Calculations on tetragonal MgOs2O6 in P4_2/mnm, No. 136 with DFT-r2SCAN yield a maximum local moment m_max of 1.03 Bohr magnetons, a magnetic polarization J of 0.00 T and an energy gain of the FM state over the most stable alternative spin configuration of -145 meV per magnetic atom. Calculations on rhombohedral Li2Ta2TeO9 in R3c, No. 161 with DFT-HSE06 yield a volume per atom of 10.3 A^3/atom. Calculations on hexagonal Ni3ZnN in P6_3/mmc, No. 194 with isotropic Eliashberg theory in r2SCAN yield a superconducting critical temperature Tc from the isotropic Eliashberg equations of 14.1 K. As measured, Ni3ZnN (perovskite, Pm-3m) has a superconducting temperature of 3 K (approximate). With DFT-r2SCAN, we obtain for tetragonal ordered ZnSe0.5S0.5 in P-4m2, No. 115 a G of 33 GPa and a Young modulus of 85 GPa. With DFT-HSE06, we obtain for GdIn3O6 in Ia-3 a computed band gap Eg of 3.00 eV. With r2SCAN+U, we obtain for orthorhombic Ni5O8 in Imm2, No. 44 a Λ50 (r2SCAN+U phonon BTE, 300 K) of 45.9 nm and a 4-phonon to total scattering rate ratio τ_4ph⁻¹/τ_tot⁻¹ for heat-carrying modes (phonon BTE, r2SCAN+U, 300 K) of 3.0 %. With r2SCANh, we obtain for monoclinic Zn3TeS2 in Cc, No. 9 (remark: without LO-TO splitting) a highest-frequency Γ mode without LO–TO splitting of 317 cm-1. Calculations on cubic Ti3Ta in Fm-3m, No. 225 with r2SCAN+rVV10 yield a current spin polarization P (majority minus minority) of 30 %, a vF (rms) of 3.49 10⁵ m/s, a minimum plasma frequency over all directions of 4.92 eV, a ρλ of 7.5 10⁻¹⁶ Ω m², a minimum ρλ over the transport axes of 7.5 10⁻¹⁶ Ω m² and a ρλ along the worst axis of 7.5 10⁻¹⁶ Ω m². With r2SCAN+rVV10, we obtain for tetragonal RbInTe2 in I4/mcm, No. 140 a G of 13 GPa and a Young modulus of 33 GPa. With DFT-r2SCAN, we obtain for BaSnIr2O6 in C2/m a volume per atom of 15.8 A^3/atom. Calculations on tetragonal Sr4Ta3VO12 in P4/mnc, No. 128 (wavelength: 555, thickness: 200) with DFT-r2SCAN yield an a* value of 26, a b* (yellowness/blueness) of 15, a chroma of 30, a fraction of incident solar radiation absorbed by a flat surface of 69 %, a light transmittance τv of a layer of thickness 200 nm under daylight illumination of 12 % and a spectral bandwidth of optical hyperbolicity of 0.00 eV. With DFT-r2SCAN, we obtain for a (1 2 0)-oriented surface of orthorhombic MnSnN2 in Pna2_1, No. 33 a surface formation energy of 1.07 J/m^2. Calculations on BeZrN2 in P3m1 with DFT-r2SCAN yield a crystal density of 5.00 g/cm3, a decomposition energy ΔEd (compound minus competing phases) of 192 meV per atom and an E_coh per atom of 6.14 eV atom⁻¹. With DFT-r2SCAN, we obtain for a (1 0 4)-oriented surface of tetragonal Pb3Th5O4 in P4/mmm, No. 123 a vacuum work function of 3.25 eV. Calculations on monoclinic TiTaO4 in P2/c, No. 13 with DFT-r2SCAN yield a crystal density of 7.23 g/cm3, an E_coh per atom of 7.14 eV atom⁻¹ and an electronic DOS g(EF) of 0.037 per eV per atom. With r2SCAN+rVV10, we obtain for monoclinic La2Sc3S6 in C2/m, No. 12 a formation energy per atom of -2.30 eV atom⁻¹. Calculations on tetragonal Ca3Bi2O8 in I4_1/a, No. 88 with DFT-r2SCAN yield a computed band gap Eg of 1.22 eV. With DD-r2SCANH with spin-orbit coupling, we obtain for BaZn(BO3)F in P-6 a computed band gap Eg of 7.31 eV. In experiments on it, the optical gap is 5.56 eV (UV cut-off). With DFT-HSE06, we obtain for ZrSnTe3 in Fddd a computed lowest direct bandgap of 1.03 eV, a crystal density of 5.76 g/cm3 and a decomposition energy ΔEd (compound minus competing phases) of 30 meV per atom. Calculations on KSnSb in R-3m with r2SCAN+rVV10 yield a crystal density of 4.30 g/cm3, a decomposition energy ΔEd (compound minus competing phases) of -37 meV per atom and an E_coh per atom of 2.82 eV atom⁻¹. With DFT-r2SCAN, we obtain for a (0 0 1)-oriented surface of monoclinic TbGaF4 in Cm, No. 8 a surface formation energy of 0.02 J/m^2. With r2SCAN+rVV10, we obtain for monoclinic Sb3O5F4 in C2/c, No. 15 a crystal density of 5.43 g/cm3, a decomposition energy ΔEd (compound minus competing phases) of 122 meV per atom, an E_coh per atom of 3.97 eV atom⁻¹ and an electronic DOS g(EF) of 0.11 per eV per atom. With r2SCAN+U, we obtain for GdFeO3 perovskite a G of 88 GPa and a Young modulus of 228 GPa. Calculations on SrSb2Te10 in C2221 with DFT-r2SCAN yield a G of 9 GPa and a Young modulus of 23 GPa.